{"formula": "Si7C", "sg": "P-4m2", "case": "-0.5% biaxial strain parallel to (001)", "xc": "DFT (r2SCAN)", "computed band gap [eV]": 0.00}
{"formula": "Al6P5As", "sg": "P3m1", "case": "pressurized to 1 GPa", "xc": "HSE03", "computed band gap [eV]": 1.77}
{"formula": "AlBAs2", "sg": "P-4m2", "case": "-2% biaxial strain parallel to (100)", "xc": "hybrid DFT (HSE06)", "computed band gap [eV]": 0.97}
{"formula": "ordered CdS0.25Se0.25Te0.5", "sg": "R3m", "xc": "hybrid DFT (HSE06)", "computed band gap [eV]": 0.91}
{"formula": "HfTi2Ag2NiAl3", "sg": "Amm2", "xc": "DFT (r2SCAN)", "computed band gap [eV]": 0.00}
{"formula": "K3Zn2F7", "sg": "I4/mmm", "xc": "r2SCAN+D3(BJ)", "computed band gap [eV]": 4.92}
{"formula": "ordered MgSe0.5Te0.5", "sg": "I-42d", "case": "+0.75% biaxial strain parallel to (100)", "xc": "hybrid DFT (HSE06)", "computed band gap [eV]": 3.21}
{"formula": "NaFeS3", "sg": "R-3", "case": "-2% biaxial strain in the (0001) plane", "xc": "N12-SX", "computed band gap [eV]": 0.00}
{"formula": "CoNiMn2", "sg": "P4/mmm", "xc": "DFT (LDA)", "computed band gap [eV]": 0.00}
{"formula": "ordered Zr1.5Ti0.5VC3", "sg": "P3m1", "xc": "hybrid DFT (HSE06)", "computed band gap [eV]": 0.00}
{"formula": "BaCa2Mg", "sg": "Fm-3m", "xc": "LDA+SOC", "computed band gap [eV]": 0.00}
{"formula": "CaMgPH", "sg": "R-3m", "case": "+2% biaxial strain in the (11-20) plane, other dimensions held", "xc": "HSE03", "computed band gap [eV]": 1.92}
{"formula": "AuAlSe2", "sg": "P42/m", "case": "in the AgAlSe2 lattice", "xc": "DD-PBE0+SOC", "computed band gap [eV]": 4.06}
{"formula": "NaCu3O2", "sg": "P-3m1", "xc": "PBE0-1/3", "computed band gap [eV]": 3.70}
{"formula": "RbBe2F5", "sg": "C2", "xc": "HISS", "computed band gap [eV]": 10.50}
{"formula": "ScNbO4", "sg": "C2/m", "case": "+1.6% biaxial strain in the (001) plane", "xc": "r2SCAN+D3(BJ)-ATM", "computed band gap [eV]": 3.67, "expt.": "unstrained ScNbO4 (monoclinic wolframite-type, P2/c): band gap = 4.8 eV (powder, UV-vis diffuse reflectance)"}
{"formula": "CaZn3SeTe3", "sg": "R3m", "case": "pressurized to 6 GPa", "xc": "hybrid DFT (HSE06)", "computed band gap [eV]": 2.60}
{"formula": "WPd2", "sg": "Immm", "xc": "HSEsol", "computed band gap [eV]": 0.00}
{"formula": "BaMg2Se3", "sg": "Immm", "xc": "hybrid DFT (HSE06)", "computed band gap [eV]": 2.46}
{"formula": "CdHgZnSe3", "sg": "P3m1", "xc": "hybrid DFT (HSE06)", "computed band gap [eV]": 0.91}
{"formula": "MnCo2Ge", "sg": "Fm-3m", "case": "+1.6% axial strain in the [111] direction", "xc": "rev-vdW-DF2+SOC", "computed band gap [eV]": 0.00, "expt.": "unstrained MnCo2Ge (L21 Heusler, Fm-3m): band gap = 0 eV (metallic, no gap)"}
{"formula": "ZrTiAu", "sg": "Imma", "case": "in the ZrTiIr lattice", "xc": "OFR2", "computed band gap [eV]": 0.00}
{"formula": "Y3PdCd2", "sg": "P4/mmm", "xc": "TPSS", "computed band gap [eV]": 0.00}
{"formula": "TiWSi", "sg": "P4/nmm", "case": "in the TiVSi lattice", "xc": "hybrid DFT (HSE06)", "computed band gap [eV]": 0.00}
{"formula": "mercury(II) oxide (HgO)", "sg": "Pm-3n", "xc": "r2SCAN+D3(BJ)-ATM", "computed band gap [eV]": 0.00, "expt.": "HgO (Pnma): band gap = 2.2 eV (at an unstated temperature)"}
{"formula": "PoO2", "sg": "Fm-3m", "case": "+3% biaxial strain in the (001) plane", "xc": "DFT (r2SCAN)", "computed band gap [eV]": 1.58}
{"formula": "CuCd2GaTe4", "sg": "I-42m", "xc": "DFT (LDA)", "computed band gap [eV]": 0.35}
{"formula": "RbInO2", "sg": "R3m", "xc": "r2SCAN0", "computed band gap [eV]": 4.75}
{"formula": "Cs2MgH4", "sg": "I4/mmm", "xc": "DFT (LDA)", "computed band gap [eV]": 2.77}
{"formula": "ordered K0.5Cs0.5AlSi", "sg": "P4mm", "xc": "rSCAN", "computed band gap [eV]": 0.00}
{"formula": "ordered Mg0.875Hg0.125O", "sg": "R-3m", "xc": "hybrid DFT (HSE06)", "computed band gap [eV]": 2.67}
{"formula": "ordered In0.4Al0.6As", "sg": "I-4m2", "case": "pressurized to 4 GPa", "xc": "DFT (r2SCAN)", "computed band gap [eV]": 1.67}